## WGeSi (space group I4mm)
SCAN results
DOS near E$_{F}$ (about ±0.2 eV): 0.103 states/eV per atom

## ordered Ga$_{0.5}$Al$_{0.5}$N (space group Cm)
PBE0@PBE results
calculated band gap E$_{g}$: 5.0 eV

## willemite-II trisilicon tetranitride, uniaxial strain ∥ [001]: +1.5%
non-SCC DFTB (tight binding) results
mean atomic volume: 10 Å^3/atom
experiment: unstrained Si3N4 (P63/m): volume 10.39 Å³/atom (150 K, diffraction)

## Ni$_{3}$Ag$_{3}$Sn$_{2}$ (space group Pmm2), under biaxial strain of +1% in the (010) plane
SevenNet-0 (machine-learned potential) results
mean atomic volume: 16 Å^3/atom

## LaScAl$_{2}$O$_{6}$ (space group Imm2)
WC results
mean atomic volume: 10 Å^3/atom

## ordered W$_{0.5}$Mo$_{0.5}$O$_{3}$ (space group Amm2), under 6 GPa pressure
PBEsol results
calculated smallest direct gap: 1.241 eV

## ordered In$_{0.5}$Ga$_{0.5}$Se$_{0.5}$Te$_{0.5}$ (space group R3m)
PET-OMAD-S+D3(BJ) (machine-learned potential) results
formation energy: -0.3 eV per atom

## BP (space group P63/mmc)
vdW-DF2 results
mean atomic volume: 18 Å^3/atom
experiment: BP (F-43m): volume 11.77 Å³/atom (diffraction)